First-principles data

PBE0 predicts that In1 N4 Sc3 (C2/m) (C2/m-type order, 38% pairs of dissimilar atoms) has a calculated band-gap energy of 2.6 eV.
r2SCAN meta-GGA gives TaNbP2 (Imm2) (+0.5% uniaxial strain along [100]) a calculated band-gap energy of 0.0 eV.
DFT-LDA gives Cd1 Mg2 O4 Zn1 (Amm2) a calculated band-gap energy of 1.4 eV.
HSE06@PBE gives Sr2AlTaO6 (P4/mmm) a calculated band-gap energy of 3.0 eV.
Experiment gives unstrained Ge1 O2 (rutile, P42/mnm) a band gap of 4.68 eV. PBE0@PBE predicts that Ge1 O2 (C2/c) (biaxial ε∥ = +1.6%, (001) plane) has a calculated band-gap energy of 5.9 eV.
In the lab, In0.75Ga0.25P (P63mc) shows a band gap of 1.6 eV (nanostructure, 10 K, photoluminescence assigned to band-to-band emission). vdW-DF-cx predicts that Ga1 In3 P4 (Cm) has a calculated band-gap energy of 0.5 eV.
LAK predicts that O8 Ti1 Zr3 (I-42m) (biaxial ε∥ = -1%, (001) plane) has a calculated band-gap energy of 4.0 eV.
rSCAN gives Ge a calculated band-gap energy of 0.3 eV.
DFT (PBE) gives LaNiSnH2 (P63/mmc) a calculated band-gap energy of 0.0 eV.
In experiments on unstrained O2 Ti1 (anatase, I41/amd), the band gap is 3.2 eV (bulk value). DFT-LDA gives O2 Ti1 (P3221) (+1.5% (0001) biaxial strain, out-of-plane dimension fixed) a calculated band-gap energy of 3.6 eV.
Experiment gives unstrained BeSe (adamantine, F-43m) a band gap of 4.3 eV (300 K). HSE06@PBE predicts that wurtzite BeSe (biaxial ε∥ = +3%, (0001) plane) has a calculated band-gap energy of 4.1 eV.
DFT-LDA gives Sb1 Sc1 Se1 Te2 (P21/m) (biaxial ε∥ = -4.5%, (001) plane) a calculated band-gap energy of 0.5 eV.
WC predicts that Mo3 S6 Se2 W1 (Pm) (-1% strain applied along the [010] axis) has a calculated band-gap energy of 0.8 eV.
DFT (PBEsol) predicts that a two-dimensional crystal of Nb1 S4 Sn1 (+1.5% in-plane uniaxial strain perpendicular to the shortest lattice vector) has a calculated band-gap energy of 0.0 eV.
r2SCAN meta-GGA gives Hf1 Pt1 Se6 Sn1 (P3m1) (-1% strain applied along the [1-100] axis) (remark: doubtful: so small a gap may close between the k-points) a calculated band-gap energy of 0.1 eV.
When Cd0.8Zn0.2Te (alloy, F-43m) is measured, the optical gap is 1.57 eV (300 K, transmission cut-on energy, optical transmission). HSE06@PBE predicts that Cd4 Te5 Zn1 (Imm2) (biaxial ε∥ = -2%, (001) plane) has a calculated band-gap energy of 1.4 eV.
DFT (PBE) gives Ge1 Lu1 Nb1 O8 Si1 (I-4m2) a calculated band-gap energy of 2.9 eV.
When unstrained Au5Sn (R32) is measured, the band gap is 0 eV (a metal, no gap). DFT (PBE) gives zeta′-Au5Sn (uniaxial ε_[11-20] = +2%, ε⊥ = 0) a calculated band-gap energy of 0.0 eV.
optB88-vdW gives Cd2 S1 Se1 (R3m) (biaxial ε∥ = +1.5%, (0001) plane) a calculated band-gap energy of 0.4 eV.
DFT (PBE) predicts that Al1 Ga1 N4 Y2 (Pmm2) (same cell size and shape as In2GaAlN4) has a calculated band-gap energy of 1.2 eV.
PBE0@PBE gives W4S3Se5 (Cm) (Cm order with 40% unlike pairs) a calculated band-gap energy of 2.0 eV.
HSE06 hybrid DFT predicts that O6 Pb2 Sn1 Zr1 (P4mm) has a calculated band-gap energy of 3.5 eV.
r²SCAN+rVV10 predicts that Cd2 I1 P1 (R3m) has a calculated band-gap energy of 0.4 eV.
HSE06@PBE gives Mg2CdHgTe4 (Cm) a calculated band-gap energy of 1.8 eV.
DFT (PBE) gives Hf1 S8 Zr3 (P-43m) a calculated band-gap energy of 0.9 eV.
SCAN predicts that As1 In1 Pd5 (P4/mmm) has a calculated band-gap energy of 0.0 eV.
HSE06@PBE predicts that La1 Nb1 Se4 (I41/a) has a calculated band-gap energy of 1.8 eV.
HSE06 hybrid DFT predicts that Bi4 Ga1 In3 (P-43m) has a calculated band-gap energy of 0.0 eV.
DFT (PBEsol) gives O4 Si1 Sn1 (P2) (at 4.5 GPa) a calculated band-gap energy of 2.2 eV.
DFT (PBE) gives a two-dimensional crystal of Mo1 S4 W1 (remark: doubtful: the gap is so narrow that the bands may be crossed or inverted) a calculated band-gap energy of 0.0 eV.
TPSS gives C2 Pt1 Rb2 (P-3m1) (same cell size and shape as K2PtC2) a calculated band-gap energy of 1.3 eV.
r2SCAN meta-GGA predicts that Mg4SSe2Te (Cm) has a calculated band-gap energy of 2.6 eV.